Calculated properties

MnTe (space group P6_3/mmc), biaxial ε∥ = +1%, (11-20) plane; DFT (PBEsol) (remark: doubtful); length of lattice vector c 6.303 Å [experiment: unstrained MnTe (α, NiAs type, P63/mmc): a = 4.13, c = 6.672 Å (175 K)]
Cl6CrV, two-dimensional crystal, εyy = +1%, other strain components zero, y in-plane and ⊥ shortest lattice vector; DFT (PBEsol) (remark: doubtful: a control may not isolate what it is meant to, or may not be quite as described); VBM depth below vacuum 5.81 eV
cubic BaO3Ti (space group Pm-3m), +1% [110] uniaxial strain; PET-MAD-S 1.6 (machine-learned potential); atomic volume 12.8 Å³ per atom [experiment: unstrained BaO3Ti (Pm-3m): volume = 12.87 Å³/atom (diffraction)]
ZrTiO4 (space group R-3m); DFT-LDA; E_form -3.52 eV per atom [experiment: ZrTiO4 (Pbcn): formation enthalpy = -2024.1 kJ/mol, or -3.4964 eV/atom (298 K)]